Simulation summary

Experiment gives CuInTe2 (I-42d) a volume of 29.33 Å³/atom (diffraction). tetragonal CuInTe2 (I-42d) was studied in PET-OMat-S (machine-learned potential), where its volume equals 31.2 Å³ per atom.
Within BLYP, BaSrHf2O6 (Cmmm) is found to have a calculated widest gap near the Fermi level of 3.634 eV and a calculated gap between filled and empty levels of 3.634 eV.
monoclinic ordered NbMoSe0.5S2.5 (Pm) was studied in LAK (remark: doubtful: it includes the strain energy of another functional's geometry), where its formation energy equals -0.99 eV per atom.
tetragonal CaISbSr (110) (P4/mmm) (9.9 Å thick layer) was studied in DFT (PBEsol), where its surface energy equals 0.28 J/m².
Within DFT (PBE), hexagonal GaHfLi (11-20) (P-6m2) (8.8 Å thick layer) is found to have a surface energy of 1.38 J/m².
Within DFT (PBEsol), orthorhombic ordered W0.5Mo0.5 (010) (Cmme) (4.4 Å thick layer) is found to have a work function of 4.57 eV.
A (111) slab of Cu (≈10 Å thick, Cu → Au substitution at the outermost Cu sites) was studied in DFT (PBEsol), where its mean distance to the nearest neighbour equals 2.514 Å, its height between the outermost atoms equals 8.943 Å and its distance from a replaced site to the nearest atom of the rest of the film equals 2.831 Å.
Within DFT-LDA, the (001) surface of rock-salt LiCl (Fm-3m) (10.1 Å film) is found to have an ionization energy of 7.21 eV.
Within SevenNet-l3i5 (machine-learned potential), ScZnAlO4 (R3m) is found to have a bulk modulus of 175 GPa.
Ga_Pb in rhombohedral Ge2PbSi (R3m) (25% Ga-doped) was studied in DFT-LDA, where its density of states within about 0.4 eV of the Fermi level equals 0.145 states/eV per atom.
Within rev-vdW-DF2, an atomically thin sheet of orthorhombic BN (Fmm2) (4 monolayers) is found to have a cleavage energy of 0.37 J/m².
Within MACE-MPA-0 (machine-learned potential), orthorhombic GeO8PbSiSn (Pmmm) (remark: doubtful: the cell and its end members may not have kept one structure) is found to have an energy of mixing from Sn2GeSiO8 and Pb2GeSiO8 in the Pmmm structure of -4.484 meV/atom.
Hf2SnSiO8 (I-4m2) was studied in SCAN, where its hole mass (harmonic mean over directions) equals 3.663 m_e.
Within DFT (PBE), Ti substituting for Y in YF3 (Pnma) (12.5% Ti) is found to have a lattice constant a of 6.117 Å, a lattice constant b of 6.855 Å, a lattice constant c of 4.807 Å, a mean distance from the doped site to its 8 nearest neighbours of 2.166 Å and a change in volume per atom of -2.445 %.
Within DFT (PBE), a sheet of Ga2SeS (remark: doubtful) is found to have an ionization energy of 5.97 eV.
An atomically thin sheet of monoclinic Br6CdNi2 (C2/m) (2 monolayers) was studied in DFT-LDA, where its largest spin moment on one atom equals 1.332 μB.
orthorhombic O4SnZr (Pmma) was studied in DFT (PBEsol), where its mean electronic relative permittivity equals 3.137 and its long-wavelength refractive index (mean over directions) equals 1.771.
A sheet of SnBiSbTe4 (R3m) (2 layers) was studied in DFT-LDA, where its calculated band gap equals 0.40 eV.
Within DFT (PBEsol), cubic LiZn (110) (Pm-3m) (8.6 Å thick layer) is found to have a mean distance to the nearest neighbour of 2.614 Å, a distance between the film's outermost nuclei of 7.736 Å and a shortest distance between two atoms of 2.554 Å.
Within DFT-LDA, tetragonal ordered Ni6Al0.5Ga0.5Si (I4/mmm) is found to have a formation energy of -0.46 eV per atom.
trigonal Ba2NbS6Ti (10-10) (P-3m1) (11.5 Å thick layer) was studied in DFT-LDA, where its calculated band gap equals 0.00 eV.
Sn_Bi in a sheet of ordered BiSbS1.5Te1.5 (1 out of 4) was studied in HSEsol, where its calculated widest gap near the Fermi level equals 0.329 eV and its calculated gap between filled and empty levels equals 0.000 eV.
An atomically thin sheet of rhombohedral ClINiO8 (R3) (2 monolayers) was studied in DFT (r2SCAN), where its largest spin moment on one atom equals 1.662 μB.
Within DFT (r2SCAN), Sb_Ge in rhombohedral CaGeSi (R3m) (25% Sb-doped) is found to have a lattice constant a of 3.933 Å, a lattice constant c of 16.04 Å, a mean distance from the doped site to its 3 nearest neighbours of 2.655 Å and a change in volume per atom of 3.118 %.
rhombohedral Al4C6Zr3 (R-3m) was studied in DFT (PBE), where its density of states within about 0.4 eV of the Fermi level equals 0.155 states/eV per atom.
Within PET-OMat-S (machine-learned potential), orthorhombic Sb2Te3 (010) (Immm) (9.4 Å thick layer) is found to have a surface energy of 0.11 J/m².
Within PBEsol0, Ba_Na in monoclinic HNaO (12.5% Ba-doped) (remark: doubtful) is found to have a net spin moment of the cell of 0.250 μB and a largest spin moment on one atom of 0.004 μB.
Within PBE0, P_Se (site 2 of 4) in trigonal Cd3Hg3S2Se4 (P3m1) (1 out of 12) (remark: doubtful) is found to have a net spin moment of the cell of 0.000 μB and a largest spin moment on one atom of 0.000 μB.
MnP-type IrSi (001) (Pnma) (12.6 Å thick layer) was studied in DFT (PBEsol), where its mean distance to the nearest neighbour equals 2.394 Å, its distance between the film's outermost nuclei equals 11.49 Å and its shortest distance between two atoms equals 2.371 Å.
Sn_Ga in rhombohedral AlGaInS6Sc (R3) (1 out of 4) was studied in WC (remark: doubtful), where its net spin moment of the cell equals 0.172 μB and its largest spin moment on one atom equals 0.025 μB.
Experimentally, AlGaO3 (alloy, R-3c) has a band gap of 6.45 eV (film, XPS energy-loss onset). The (100) surface of monoclinic AlGaO3 (C2/m) (15.7 Å film) was studied in revPBE, where its calculated band gap equals 2.64 eV.
The (11-20) surface of InGaAl2P4 (R3m) (7.9 Å film) was studied in DFT (PBE), where its ionization energy equals 5.68 eV.